First-principles data

formula & symmetry & case & theory & remark & result & lab value \\
\hline
tetragonal Al₁₂Hf₃Sc & P4mm, no. 99 & ε_[001] = -3%, uniaxial & SevenNet-l3i5 (machine-learned potential) & - & average volume per atom 17.1 Å3/atom & - \\
rhombohedral GeSi & R3̄m, no. 166 & uniaxial [112̄0] strain of +3%, laterally clamped & GFN1-xTB (tight binding) & without LO-TO splitting & top zone-centre optical mode 409 cm^-1 & Si0.5Ge0.5 (diamond-type random alloy, Fd-3m): highest zone-centre phonon = 490 cm⁻¹ (film, 300 K, Raman scattering) \\
In4SbAlN6 & P3m1 & - & PET-MAD-S 1.6 (machine-learned potential) & without LO-TO splitting & top zone-centre optical mode 748 cm^-1 & - \\
zinc-blende CdTe & F-43m & +2% biaxial strain in the (111) plane & CHGNet 0.3.0+D3(BJ) (machine-learned potential) & - & elastic strain energy 0.045 meV per atom; direction-averaged in-plane stress σ_ip (positive for tension) -0.032 GPa & - \\